PBE predicts that ZrHfO₄(010) surface [#65] (10.4 Å thin film) has an ionization energy of 6.92 eV.
HSE06@PBE gives GeSiO₄(010) surface [#65] (6.1 Å thin film) an ionization energy of 9.33 eV.
revPBE+D3 gives the (110) surface of CsCl-type CsI [Pm-3m] (13.2 Å film) an ionization energy of 4.82 eV. Measurements on CsI (Pm-3m) find an ionisation energy of 6.4 eV (photoemission threshold).
PBE gives the (11-20) surface of Sn2GeSeTe2 [P3m1] (4.3 Å film) an ionization energy of 4.77 eV.
r2SCAN gives CuAgS(010) surface [#63] (6.7 Å thin film) an ionization energy of 5.05 eV.
PBEsol gives a sheet of orthorhombic GeSe (layer number N = 1) an ionization energy of 4.54 eV. Experiment gives GeSe (orthorhombic (GeS-type, Pnma)) an ionisation energy of 5.47 eV (photoemission).
LDA gives the (11-20) surface of HfSiC2 [R3m] (9.9 Å film) an ionization energy of 4.02 eV.
HSE06@PBE gives LiCsBr₂(100) surface [#129] (15.7 Å thin film) an ionization energy of 6.77 eV.
LDA gives a sheet of Hf₃Se₂S₃Te (remark: doubtful) an ionization energy of 5.86 eV.
r2SCAN predicts that AlLiPI(11-20) surface [#160] (6.3 Å thin film) (remark: doubtful: the cells may differ in a second way, such as a distortion that only some of them made, so their differences needn't come from the stated change) has an ionization energy of 5.03 eV.
PBE gives hexagonal diamond Si(11-20) surface [#194] (H-terminated 11.5 Å slab) an ionization energy of 4.65 eV.
r2SCAN predicts that Bi at the S position (BiS) in a sheet of Al₂SeS (1 in every 8 substituted) (remark: doubtful) has an ionization energy of 5.70 eV.
PBE+D4 gives a sheet of monoclinic GaTe [#12] (layer number N = 1) (remark: doubtful: the k-mesh, or the interpolation on it, may be too coarse) an ionization energy of 4.50 eV. Experiment gives GaTe (C2/m) an ionisation energy of 4.95 eV.
HSE06@PBE gives a sheet of InB₂N₃ [#167] (layer number N = 1) an ionization energy of 6.06 eV.
HSE06 gives the (100) surface of In3GaTe2Se2 [C2] (12.2 Å film) (remark: doubtful: the cells may differ in a second way, such as a distortion that only some of them made, so their differences needn't come from the stated change) an ionization energy of 5.32 eV.
HSE06@PBE predicts that the (10-10) surface of Ga5AlN6 [P31m] (9.5 Å film) has an ionization energy of 6.80 eV.
AM05 predicts that zinc-blende ZnSe(110) surface (6.1 Å thin film) has an ionization energy of 5.78 eV. In experiments on it, the ionisation energy is 6.82 eV ((110) face).
AM05 predicts that the (11-20) surface of Sr2NF [R-3m] (3.8 Å film) (remark: doubtful: the pseudopotential, basis or grid may have caused an error) has an ionization energy of 1.16 eV.
rev-vdW-DF2 gives a sheet of WO₂F₂ [#26] (N = 2 layers) an ionization energy of 9.03 eV.
HSE06@PBE predicts that a (001) film of HfO₂ (slab thickness of about 8 Å) has an ionization energy of 6.47 eV.
PBEsol predicts that a (11-20) film of BeSiP₂ (thickness ≈ 11 Å, indices referred to the ordered cell, As substituted for the outermost P) has an ionization energy of 5.19 eV.
PBE predicts that the (110) surface of LiH [Fm-3m] (14.2 Å film) has an ionization energy of 4.38 eV.
PBEsol gives ilmenite-type ZnGeO₃(11-20) surface (5.0 Å thin film) an ionization energy of 7.09 eV.
r2SCAN gives the (001) surface of orthorhombic BaCl2 [Pnma] (9.4 Å film) an ionization energy of 7.17 eV.